NbSe2 (space group P63/mmc) was studied in GFN1-xTB (tight binding), where its density of states within about 0.4 eV of the Fermi level equals 0.992 states/eV per atom.
TiPdGe (space group P-62m, No. 189) was studied in DFT (PBEsol), where its density of states within about 0.2 eV of the Fermi level equals 0.487 states/eV per atom.
Within SevenNet-0 (machine-learned potential), Se at the N position (Se_N) (next to 6 Sc) in Sc₅AlN₆ (space group C2/m, No. 12) (on 1 of 12 sublattice sites) is found to have a substitution energy of 3.0 eV.
Within DFT (PBEsol), Ni₃Ge₂ (space group P-6m2, No. 187) is found to have a bulk modulus of 180 GPa.
Within PBE+D3(BJ), Ta₂Se₄S (space group Cm, No. 8) is found to have a calculated band gap of 0.0 eV.
Within optB88-vdW, a 2D sheet of MoSSe (space group P-3m1, No. 164) (thickness of 4 layers) is found to have a cleavage energy of 0.5 J/m².
Within r2SCAN meta-GGA, the (100) surface of orthorhombic Ag₃Sn (4.8 Å thick layer) is found to have a work function of 4.4 eV.
A neutral Mg monovacancy (V_Mg) in MgCdSnSiO₆ (space group R3, No. 146) (70-atom cell, μi = μi(pure element)) was studied in r²SCAN+rVV10 (remark: doubtful: it includes the strain energy of another functional's geometry), where its formation energy equals 9.0 eV.
Within DFT (PBEsol), TlGaTi2S6 (space group Pmm2) (remark: doubtful) is found to have a lattice constant c of 5.497 Å.
A 2D sheet of Hf₃S₅Se (space group Cm, No. 8) (layer number N = 1) was studied in HSE06@PBE, where its calculated smallest direct gap equals 2.047 eV. Experimentally, bulk Hf3S5Se (alloy, P-3m1) has a band gap of 1.73 eV (300 K, optical absorption edge).
Within r2SCAN meta-GGA, a sheet of HfTe2 is found to have a lattice constant a of 4.016 Å, a mean distance to the nearest neighbour of 2.890 Å, a height between the outermost atoms of 3.452 Å and a mean distance from Te to its 3 nearest neighbours of 2.890 Å.
Within rev-vdW-DF2, a 2D sheet of GeSb₂Se₂Te₂ (space group R3m, No. 160) (thickness of 2 layers) (remark: doubtful) is found to have a work function of 5.9 eV.
Within PET-MAD-S 1.6 (machine-learned potential), the (100) surface of BaSrBi (space group I4/mmm, No. 139) (5.1 Å thick layer) is found to have a surface energy of 0.3 J/m².
A neutral Mg monovacancy (V_Mg) (next to 3 S and 1 Se) in Mg₂Zn₃S₄Se (space group Cm, No. 8) (30-atom cell, μi = μi(pure element)) was studied in r²SCAN+D4 (remark: doubtful: it includes the strain energy of another functional's geometry), where its formation energy equals 6.2 eV.
Within DFT (PBE), the (100) surface of CoNiSi2 (space group P21) (4.5 Å film) is found to have a mean distance to the nearest neighbour of 2.290 Å, a distance between the film's outermost nuclei of 2.821 Å and a shortest distance between two atoms of 2.271 Å.
ScSnSbTe₄ (space group R3m, No. 160) was studied in rev-vdW-DF2 (remark: doubtful), where its mean electron effective mass equals 0.25 electron masses.
Within DFT (PBEsol), a neutral Cd monovacancy (V_Cd) in CdHgZnSe₃ (space group Imm2, No. 44) (cell size N_atoms = 30) is found to have a mean outward shift of the defect site's first shell of neighbours of -0.267 Å and a largest shift of a host atom of 0.348 Å.
The (11-20) surface of RhCo (space group P-6m2, No. 187) (6.5 Å thick layer) was studied in DFT (PBEsol), where its mean distance to the nearest neighbour equals 2.445 Å, its distance between the film's outermost nuclei equals 5.196 Å and its shortest distance between two atoms equals 2.363 Å.
The (100) surface of Sr₂FeO₃Cl (space group P4/nmm, No. 129) (7.7 Å thick layer) was studied in HSEsol (remark: not the ground state), where its net magnetic moment equals 0.7 μB per atom.
Within PBE+D3(BJ), a neutral Ge monovacancy (V_Ge) (site 1 of 3) in ordered Ge₁.₅Si₁.₅N₄ (space group Pm, No. 6) (cell size N_atoms = 28) is found to have a net spin moment of the cell of 4 μB and a largest spin moment on one atom of 0.340 μB.
Within DFT (PBE), Co₂Cu (space group P2/m, No. 10) is found to have a shortest distance between two atoms of 2.469 Å.
Within DFT (PBE), the (11-20) surface of SrGeTeS6 (space group P312) (12.7 Å film) (remark: doubtful: the cells may differ in a second way, such as a distortion that only some of them made, so their differences needn't come from the stated change) is found to have an electron affinity of 4.6 eV.
HfNb5N6 (space group C2/m) was studied in r2SCAN meta-GGA, where its density of states within about 0.4 eV of the Fermi level equals 0.351 states/eV per atom.
Within DFT (PBEsol), a neutral Co-on-Si antisite defect (Co_Si) (next to 7 Co, 5 Ge and 1 Si) in ordered CoGe₀.₅Si₀.₅ (space group P2₁, No. 4) (32-atom cell, μi = μi(pure element)) is found to have a formation energy of 2.0 eV.